Simulation summary

Compound & Space group & System & Method & Result & expt. \\
\hline
Na2ReCl6 & Fm-3m & - & r2SCAN+rVV10 & ΔH_f -1.4 eV per atom & - \\
Sr₃SbTe₂ & P6₃/mcm, hexagonal & spin-unpolarized & DFT-PBE & ρ 4.61 g/cm^3; E_coh per atom 3.41 eV per atom; DOS at E_F 0.36 per eV per atom & - \\
CuRb₃C₄ & P6₃/mmc, hexagonal & - & DFT-r2SCAN & V/N 27 A^3/atom & - \\
Al₅Ni₃Ti₄ & Amm2, orthorhombic & - & DFT-PBE & net magnetic moment μ 0.3 μB per atom & - \\
PaRbF₆ & P-31c, trigonal & - & DFT-r2SCAN & V/N 22 A^3/atom & PaRbF6 (Cmme): volume 17.73 Å³/atom (diffraction) \\
Fe2Se3 & C2/m & - & DFT-r2SCAN & V/N 26 A^3/atom & - \\
KZn₂BO₃Br₂ & R32, rhombohedral & - & DFT-r2SCAN & net magnetic moment μ 0.0 μB per atom & - \\
IrLi₃ & Fm-3m, cubic & - & DFT-r2SCAN & V/N 13 A^3/atom & - \\
GaSeI & P3m1 & - & r2SCAN+rVV10 & net magnetic moment μ 0.0 μB per atom & - \\
Cs2K3NaP2 & P-6m2 & - & DFT-r2SCAN & ΔH_f -0.3 eV per atom & - \\
LiH2(BH4) & I41md & - & DFT-HSE06 & calculated lowest direct bandgap 8.11 eV; ρ 0.58 g/cm^3 & - \\
AlNaGe₂As₄ & I-4, tetragonal & - & DFT-r2SCAN & V/N 25 A^3/atom & - \\